Calculated properties

Formula & Space group & System & Theory & Remark & Result & expt. \\
\hline
CoRuSn3Zr3 & P-62c & - & r²SCAN & - & theoretical bandgap 0.0 eV & - \\
BrClH2K4 & P2/m & neutral interstitial F, 32-atom cell & GGA-PBEsol & - & theoretical max. energy gap near EF 2.478 eV; theoretical gap between the highest occupied and lowest unoccupied levels 0.667 eV & - \\
C3Ge2Si3 & C2 & - & TASK & - & theoretical bandgap 0.7 eV & - \\
Bi3Na3S8Zr & R-3m & - & WC & doubtful: it includes the strain energy of another functional's geometry & formation energy -0.9 eV/atom & - \\
Ti3Zn8Zr & P3m1 & neutral Ti vacancy (next to 3 Ti, 12 Zn and 1 Zr), 36-atom cell, from the pure elements & HSE & doubtful: it includes the strain energy of another functional's geometry & energy of formation 2.7 eV & - \\
Nb2Si2Ta & P4/mbm & - & optB88-vdW & doubtful: it includes the strain energy of another functional's geometry & formation energy -0.5 eV/atom & - \\
calcium monoaluminate & P21/m & - & DD-r2SCANH & - & median optical transition energy E_med 16.10 eV & - \\
Ag4HfZn5 & P4/mmm & - & PET-MAD-S 1.6 (machine-learned potential) & - & bulk modulus 94 GPa & - \\
GaOs4 & I4/m & - & LDA & - & density of states within about 0.4 eV of the Fermi energy 0.960 states/eV per atom & - \\
PdNb2S6 & C2/m & - & rVV10 & - & formation energy -0.9 eV/atom & - \\
Al5CuHf & P4/mmm & - & rev-vdW-DF2 & - & density of states within about 0.4 eV of the Fermi energy 0.408 states/eV per atom & - \\
CdSb2 & P-3m1 & - & HSE & doubtful: it includes the strain energy of another functional's geometry & formation energy 0.1 eV/atom & - \\
LaRhNiSnSb & P4/nmm & (100) surface, 4.4 Å film & PBEsol+DMFT & - & highest long-lived on-site d-electron moment in the paramagnetic (PM) phase 0.083 μB; maximum instantaneous local moment of a d shell 1.169 μB; quasi-particle mass in units of the bare band mass 1.162 & - \\
GaNi4Pt4 & I4/mmm & - & PET-OMat-S (machine-learned potential) & - & single-crystal elastic constant C44 103.3 GPa; Voigt-Reuss-Hill Poisson ratio ν_VRH 0.337; longitudinal wave velocity of the polycrystalline aggregate 4.536 km s⁻¹; vt (polycrystal) 2.249 km s⁻¹; Debye temperature derived from elastic moduli 316.9 K & - \\
NbO10V3 & Pm & - & PET-OMAD-S+D3(BJ) (machine-learned potential) & - & Hill-averaged shear modulus GH 39.03 GPa; aggregate Young's modulus Y (VRH) 103.9 GPa; Γ-point frequency of the computational cell's topmost phonon branch 988.4 cm-1; Voigt-Reuss-Hill Poisson ratio ν_VRH 0.331; longitudinal wave velocity of the polycrystalline aggregate 6.304 km s⁻¹; vt (polycrystal) 3.167 km s⁻¹ & - \\
Ti4CrAlC2 & P-6m2 & (11-20) surface, 4.5 Å film & r²SCAN & doubtful: the cells may be in different spin or electronic states, so their differences needn't come from the stated change & largest single-site spin moment (m_max) 2.974 μB & - \\
GaPOS3 & P1 & neutral P-on-Ga antisite, 36-atom cell, from the pure elements & LDA & doubtful: it includes the strain energy of another functional's geometry & energy of formation 2.8 eV & - \\
CoFe3Ge3Ni2 & Amm2 & - & r²SCAN & - & volume per atom 12 A^3/atom & - \\
CrLiSe2 & R-3m & (11-20) face, 14.6 Å film & GGA-PBEsol & - & theoretical bandgap 0.0 eV & - \\
La3Al2Sn2 & Immm & (010) surface, 4.6 Å film & r²SCAN & - & density of states within about 0.2 eV of the Fermi energy 0.896 states/eV per atom & - \\
Cu4Ni4Rh & I4/mmm & (100) face, 7.6 Å film & WC & - & net spin moment 0.3 μB per atom & - \\
Ba2Ga4SnZn3 & P-4m2 & - & GGA-PBEsol & - & density of states within about 0.4 eV of the Fermi energy 0.360 states/eV per atom & - \\
AuBa2O6Y & Fm-3m & neutral Y vacancy, 40-atom cell, from the pure elements & HSE & doubtful: it includes the strain energy of another functional's geometry & energy of formation 14.0 eV & - \\
uranium trialuminide & Pm-3m & - & MS-PBEl & not the ground state & theoretical bandgap 0.0 eV & band gap = 0 eV (a metal, no gap) \\
Fr2NiCl6 & Fm-3m & neutral Cu interstitial, 36-atom cell & r²SCAN & doubtful & displacement d_max of the most displaced host atom 0.579 Å & - \\
KNaSe2Zn & C2/c & (001) face, 10.8 Å film & r²SCAN & - & specific surface energy 0.3 J/m² & - \\
AlCoCuTa & P4mm & Ir-on-Co substitution, 1 in 8 & r2SCAN+rVV10 & - & density of states within about 0.4 eV of the Fermi energy 0.570 states/eV per atom & - \\
AlGeScSe & I-4m2 & - & optB88-vdW & - & formation energy -0.7 eV/atom & - \\
C4Hf3Mo2N2Ti & C2 & - & MACE-MPA-0 (machine-learned potential) & doubtful: the cell and its end members may not have kept one structure & ΔH_mix relative to Hf2MoC2N (Imm2) and Ti2MoC2N (Imm2) 6.928 meV per atom & - \\
Ba3In2O4S2 & I4/mmm & (101) face, 4.2 Å film & HISS & - & VBM depth below vacuum 5.8 eV & - \\
Bi2Ge2Te5 & R3m & Mg-on-Bi substitution (site 1 of 2), 25% Mg & OFR2 & - & theoretical gap between the highest occupied and lowest unoccupied levels 0.000 eV & - \\
Al3As3InP & Pmm2 & Zn-on-Al substitution (site 3 of 3), 1 in 12 & HSE & - & theoretical max. energy gap near EF 1.760 eV; theoretical gap between the highest occupied and lowest unoccupied levels 0.000 eV & - \\